First-principles data

InVTe3 (P3m1, no. 156), (0001) biaxial strain, ε = -1% by LDA => DOS within ~0.2 eV of EF 0.670 states/eV per atom, spin polarisation near the Fermi level 93.04 %, maximum site-projected spin moment 2.461 μB
VW2Ge3Si3 (Cm, no. 8), (001) biaxial strain, ε = -3% by PBE => DOS within ~0.2 eV of EF 0.311 states/eV per atom
VCr3B3C (Amm2, no. 38) by r2SCAN => DOS within ~0.2 eV of EF 0.605 states/eV per atom
LaNi2ZnSi (I4mm, no. 107) by r2SCAN => DOS within ~0.2 eV of EF 0.811 states/eV per atom
Ga2SSe2 (P3m1, no. 156), P = 3 GPa by PBE+D3 => DOS within ~0.2 eV of EF 0.255 states/eV per atom
Co3GaN (Pm-3m, no. 221), constrained to the Cr3GaN lattice by PBEsol => DOS within ~0.2 eV of EF 0.639 states/eV per atom, spin polarisation near the Fermi level -29.42 %, isotropic shear modulus μ (Hill approximation) 88.21 GPa, Hill Young's modulus EH 226.6 GPa, elastic stiffness coefficient c11 322.6 GPa, elastic stiffness coefficient c12 101.2 GPa
rock salt ZrN (Fm-3m, no. 225) by PBEsol => DOS within ~0.2 eV of EF 0.328 states/eV per atom, avg. Fermi velocity vF 10.31 10⁵ m/s, isotropic shear modulus μ (Hill approximation) 160.2 GPa, Hill Young's modulus EH 401.3 GPa, elastic stiffness coefficient c11 589.5 GPa, elastic stiffness coefficient c12 110.6 GPa; vs lab value: shear modulus 153 GPa (rock salt, average shear modulus), Young's modulus 510 GPa (fcc), C11 471 GPa (295 K, neutron scattering), C12 88 GPa (295 K, neutron scattering)
NiFe (P-6m2, no. 187) by PBEsol => DOS within ~0.2 eV of EF 0.922 states/eV per atom, avg. Fermi velocity vF 3.205 10⁵ m/s, spin polarisation near the Fermi level -40.79 %, maximum site-projected spin moment 2.366 μB; vs lab value: Fe0.5Ni0.5 (alloy, Fm-3m): ordered moment 2.6 μB (for Fe, neutron diffraction and magnetometry)